1T-chromium ditelluride
functional: r2SCAN+D4
cell volume per atom: 26 Å^3/atom

Ba2In2Se5 [Pbca]
functional: r2SCAN+D4
theoretical energy band gap: 1.9 eV

sodium chloride
functional: GGA-PBEsol
longitudinal velocity of sound: 4.58 km s⁻¹
transverse speed of sound: 2.63 km s⁻¹
Debye temperature: 308 K
expt.: longitudinal speed of sound = 4.555 km/s (rock salt, 298 K, Hill average of measured single-crystal constants, ultrasonic pulse), transverse speed of sound = 2.59 km/s (halite), Debye temperature = 306 K (from elastic constants, from Voigt-Reuss-Hill speeds of measured elastic constants)

Zn2MoO4(SeO3) [P21, No. 4], r2SCAN-optimized structure
functional: G₀W₀@PBE
theoretical energy band gap: 6.1 eV

La3Si2 [P4/mbm, No. 127]
functional: AM05
formation energy: -0.7 eV atom⁻¹

zinc oxide
functional: HSE06+D3
theoretical E_g (direct): 2.56 eV
expt.: band gap = 3.2 eV (bulk)

parascandolaite (potassium magnesium fluoride)
functional: revPBE+D3
isotropic shear modulus: 44.3 GPa
E (polycrystalline average): 108 GPa
isotropic transverse contraction ratio: 0.223
elastic stiffness coefficient c11: 123 GPa
elastic stiffness coefficient c12: 36.1 GPa
elastic stiffness coefficient c13: 36.1 GPa
expt.: shear modulus = 48.8 GPa, Poisson's ratio = 0.233 (cubic perovskite, 293 K, Hill average of single-crystal elastic constants, ultrasonic pulse), C11 = 138.5 GPa (298 K, ultrasonic pulse superposition), C12 = 43.6 GPa

B2 MgAg [Pm-3m]
functional: OFR2
cell volume per atom: 18 Å^3/atom
expt.: volume = 16.85 Å³/atom (diffraction)